DFT results

Crystal  Symmetry  System  Theory  Remark  Result  experimental value
HfO2  Pbca  -  DFT (PBE)  -  longest Hf bond length in the first coordination shell 2.234 Å  -
MnCoPdNi  Pmmm  -  DFT-LDA  -  N(E) within ~0.2 eV of E_F 1.429 states/eV per atom; spin polarization near the Fermi level 0.72 %; maximum atom-resolved spin moment 2.886 μB  -
orthorhombic SnGeSe2  Pmc21  +1.5% biaxial strain parallel to (001)  HSE06@PBE  -  calculated electronic band gap 1.12 eV  -
monoclinic InAlSb2  Cm  +0.75% biaxial strain parallel to (010)  HSE06@PBE  -  calculated minimum direct band gap 1.040 eV  -
tetragonal Cd4GeSiO8  I-4  -  SevenNet-0 (machine-learned potential)  -  formation energy per atom -1.62 eV atom⁻¹  -
CaSb2O6  P-31m  on the lattice of PbSb2O6  DFT (PBE)  -  hole eff. mass (directional harmonic avg.) 4.056 m₀  -
trigonal CaZnO2  P3m1  -  rigid-ion Morse (force field)  doubtful: it relaxed to a cell whose proportions differ from the given one's by over 8%  ΔE (vs. I41/amd phase) 197.4 meV per atom  -
monoclinic In2GaSe3  C2/m  -  DFT-LDA  -  hole eff. mass (directional harmonic avg.) 0.230 m₀; G_H 19.53 GPa; isotropic Young's modulus in the Voigt–Reuss–Hill (VRH) scheme 48.99 GPa  -
orthorhombic TiMo3S4Se4  Pmm2  -  r2SCAN meta-GGA  doubtful: the average over energy may be far from the value at the Fermi level itself, and can even change the other way  N(E) within ~0.4 eV of E_F 0.292 states/eV per atom  -
monoclinic KLi7Mn2O6  C2/m  -  r2SCAN meta-GGA  -  net magnetization 0.00 μB/atom  -
C14 Laves phase TiFe2  P63/mmc  +2.4% uniaxial strain along [0001]  DFT (PBE)  doubtful  net magnetization 0.87 μB/atom  -
cubic perovskite NaTaO3  -  +3% biaxial strain parallel to (001)  SevenNet-0 (machine-learned potential)  -  lowest zone-centre optic mode frequency (negative when imaginary) -210.6 cm⁻¹  -
tetragonal AlNbO4  P-4m2  at 8 gigapascals  DFT (PBE)  doubtful  m_e* 0.73 m₀  -
monoclinic ScAl5N6  C2/m  -  DFT (PBEsol)  -  lowest zone-centre optic mode frequency (negative when imaginary) 250.6 cm⁻¹; average ε_∞ 6.084; orientationally averaged refractive index in the long-wavelength limit 2.467  -
Mg2ZrSnO6  Fm-3m  -  r2SCAN meta-GGA  -  formation energy per atom -2.25 eV atom⁻¹  -
trigonal FeMn2  P-3m1  -  rVV10  doubtful  V/N 10.7 Å3/atom  -
Y3AlO6  R3  -3.6% uniaxial strain along [11-20]  revPBE  -  calculated electronic band gap 4.90 eV  -
monoclinic MgCdZn2S4  Pm  -  PET-OMAD-S+D3(BJ) (machine-learned potential)  -  G_H 22.58 GPa; isotropic Young's modulus in the Voigt–Reuss–Hill (VRH) scheme 61.14 GPa; Voigt-Reuss-Hill Poisson ratio ν_VRH 0.354; polycrystalline P-wave velocity 5.023 km/s; aggregate shear-wave velocity V_S 2.387 km/s; θ_D from elastic constants 291.0 K  -
tetragonal Mg2CdZnSe4  P4mm  -  RPBE  -  V/N 22.3 Å3/atom  -
monoclinic TiV3O8  P2/m  -0.5% biaxial strain parallel to (001)  r2SCAN meta-GGA  -  length of lattice vector a 4.537 Å; length of lattice vector b 2.854 Å; c 9.200 Å; density 4.581 g/cc; mean NN distance 1.904 Å; minimum distance from O to its nearest neighbors 1.880 Å  -
orthorhombic MgPb  Pmma  +3% biaxial strain parallel to (001)  DFT (PBE)  -  N(E) within ~0.2 eV of E_F 0.431 states/eV per atom; avg. in-plane stress (+ = tension) 1.072 GPa  -
PtAl7  R-3m  -  PET-OMat-S (machine-learned potential)  -  elastic constant C44 25.97 GPa; Voigt-Reuss-Hill Poisson ratio ν_VRH 0.381; polycrystalline P-wave velocity 4.796 km/s; aggregate shear-wave velocity V_S 2.101 km/s; θ_D from elastic constants 279.1 K  -
B20 NiSi  P213  -  PET-OMAD-S (machine-learned potential)  without LO-TO splitting  maximum zone-center phonon frequency (no LO-TO splitting) 380 cm⁻¹  NiSi (Pnma): highest zone-centre phonon = 398 cm⁻¹ (film, Raman scattering at room temperature)
tetragonal Pb2FeNbO6  P4/mmm  [001] axis strained uniaxially by +0.8%  DFT (PBEsol)  -  V/N 12.4 Å3/atom  -